Calculated properties

formula	space group	case	experimental value	theory	cell volume per atom [Å³ per atom]
monoclinic barium carbonate	P2_1/m, monoclinic	under an applied pressure of 8 GPa	BaCO3 (Pnma) at ambient pressure: volume 15.19 Å³/atom (diffraction)	vdW-DF-cx	12
BaO7Te2Zn	Ama2, orthorhombic	under an applied pressure of 2.5 GPa	BaO7Te2Zn (Ama2) at ambient pressure: volume 14.12 Å³/atom (296 K, diffraction)	PBEsol	14